First-principles data

According to LAK, tungsten disilicide [Pnma, #62] has a reflectance at 589 nm of 42.19 %, a refractive index at 589 nm of 4.531, an extinction coefficient at 589 nm of 0.871, a refractive index at 193 nm of 3.095 and an extinction coefficient at 193 nm of 3.519. Experiment gives WSi2 (C11b, I4/mmm) a refractive index of 3.369 (single crystal, at 400 nm, along c, reflectivity and ellipsometry).
At the r²SCAN level, La₄Au₃Ag [Pmm2, #25] shows a bulk modulus of 65 GPa.
At the optPBE-vdW level, Nb₂Cr₃Fe [R3̄m, #166] shows a density of states within about 0.2 eV of the Fermi level of 1.454 states/eV per atom, a spin polarisation near the Fermi level of 10.95 % and a largest spin moment on one atom of 0.811 μB.
According to GGA-PBEsol, Ca2PH [P4/nmm] has an elastic Debye temperature of 490.3 K.
According to r2SCAN+SOC, beta-ditantalum nitride (-1.2% uniaxial strain along [1-100]) has a density of states within about 0.2 eV of the Fermi level of 0.333 states/eV per atom, an energy relative to the unstrained cell of 2.133 meV/atom and a uniaxial stress, positive in tension of -4.338 GPa.
At the r2SCAN+D3(BJ) level, ZrPt₂S₃Se₃ [P3m1, #156] shows a volume of 21.0 Å³ per atom.
At the HSE level, ZrTi₂Pt₃Si₃ [P3m1, #156] (-2% biaxial strain in the (0001) plane) shows a volume of 16.9 Å³ per atom.
At the MS-PBEl level, Pd₂S₃ [R3̄, #148] shows a formation energy of -0.13 eV per atom.
At the GGA-PBEsol level, sodium selenate [Cmcm, #63] shows a density of 3.205 g/cm³, a mean distance to the nearest neighbour of 1.851 Å, a lattice constant a of 5.930 Å, a lattice constant b of 9.307 Å, a lattice constant c of 7.095 Å and a mean distance from the Se site to its 4 nearest neighbours of 1.665 Å. As measured, Na2SeO4 (Fddd) has a density of 3.2 g/cm³.
At the rev-vdW-DF2 level, VPt₂S₆ [P3̄m1, #164] (at 2 GPa) shows a lattice constant a of 3.494 Å, a lattice constant c of 14.76 Å, a density of 6.739 g/cm³, a mean distance to the nearest neighbour of 2.389 Å, a shortest distance from Pt to its first shell of neighbours of 2.378 Å and a longest distance from Pt to its first shell of neighbours of 2.383 Å.
According to HLE17, zircon-type ytterbium orthovanadate (remark: doubtful) has a hole mass (harmonic mean over directions) of 4.882 m_e.
At the r²SCAN level, R-niobium(V) oxide (+1.5% biaxial strain in the (100) plane, other dimensions held) shows an electron effective mass of 0.75 electron masses. As measured, unstrained Nb2O5 (phase not stated) has an electron mass of 3 m_e (density-of-states).
At the WC level, cadmium selenide [Fm3̄m, #225] shows a volume of 22.3 Å³ per atom. As measured, CdSe (P63mc) has a volume of 28.05 Å³/atom (diffraction).
According to GGA-PBEsol, Zr₃Pd₅ [P4/mmm, #123] (+2.25% uniaxial strain along [110]) has a volume of 17.3 Å³ per atom.
According to r²SCAN, Y₄HfZr₃O₁₄ [R3̄m, #166] (-1.5% biaxial strain in the (0001) plane) has a lattice constant a of 7.297 Å, a lattice constant c of 18.38 Å, a density of 6.063 g/cm³, a mean distance to the nearest neighbour of 2.111 Å, a shortest distance from O to its first shell of neighbours of 2.051 Å and a longest distance from O to its first shell of neighbours of 2.290 Å.
According to r²SCAN, AmBr2 [P21/c] has a magnetic moment of 2.33 μB per atom.
At the GGA-PBEsol level, LaIn₂BiSe₄ [P2/m, #10] shows a bulk modulus of 39 GPa.
According to GGA-PBEsol, Ni4InSn2Sb [Pmm2] has an elastic Debye temperature of 299.3 K.
At the vdW-DF3-opt2 level, AlNi₂Cu₅ [C2/m, #12] shows a density of states within about 0.2 eV of the Fermi level of 0.394 states/eV per atom.
At the GGA-PBEsol level, CrPt [Pmma, #51] (-2% biaxial strain in the (001) plane) shows a density of states within about 0.4 eV of the Fermi level of 0.807 states/eV per atom, a largest spin moment on one atom of 1.248 μB, an energy relative to the unstrained cell of 17.77 meV/atom and a mean in-plane stress, positive in tension of -11.19 GPa. Experiment gives unstrained CrPt (CuAuI type, P4/mmm) an ordered moment of 2.24 μB (for Cr, 300 K, atomically ordered).
According to GGA-PBEsol, Cd₇Sn₂ [P3̄1m, #162] has a volume of 22.5 Å³ per atom.
According to AFQMC, SrBa₂As₂ [P3̄m1, #164] has a cohesive energy of 3.428 eV/atom.
According to BEEF-vdW, V2TiReS8 [Amm2] has a density of states within about 0.4 eV of the Fermi level of 0.510 states/eV per atom.
According to r²SCAN, Mn2FeCoNi2 [P3m1] (on the lattice of Mn2FePtNi2) has a magnetic moment of 2.35 μB per atom.
At the r2SCAN-L level, ZnCd₅Se₃Te₃ [Pm, #6] shows a formation energy of -0.59 eV per atom.
At the GAM level, Ru₆CoAl [Pm3̄, #200] shows a density of states within about 0.2 eV of the Fermi level of 1.291 states/eV per atom, a spin polarisation near the Fermi level of 2.16 % and a largest spin moment on one atom of 1.954 μB.
At the HSE level, MoAg [R3̄m, #166] (remark: doubtful: it includes the strain energy of another functional's geometry) shows a formation energy of 0.65 eV per atom.
According to GGA-PBEsol, VPtPdCu [F-43m] has a volume of 13.5 Å³ per atom.
According to r2SCAN+rVV10, TiPt₂S₂Se₄ [Cm, #8] (on the lattice of ZrPt2S2Se4) has an electron effective mass of 0.65 electron masses.
At the MACE-MPA-0 (machine-learned potential) level, Re₄Fe₂CoNi₃ [P4mm, #99] shows an elastic constant C11 of 233.8 GPa, an elastic constant C12 of 314.7 GPa, an elastic constant C13 of 243.3 GPa, an elastic constant C33 of 402.7 GPa and an elastic constant C44 of 147.8 GPa.
At the OFR2 level, Zr₂VFe₃ [R3̄m, #166] (spins parallel) shows a density of states within about 0.2 eV of the Fermi level of 0.907 states/eV per atom, a spin polarisation near the Fermi level of -25.17 % and a largest spin moment on one atom of 1.100 μB.
At the r²SCAN level, TaMo₆ [Fmmm, #69] shows a lattice constant a of 3.168 Å, a lattice constant b of 4.496 Å, a lattice constant c of 31.30 Å, a density of 11.27 g/cm³ and a mean distance to the nearest neighbour of 2.720 Å.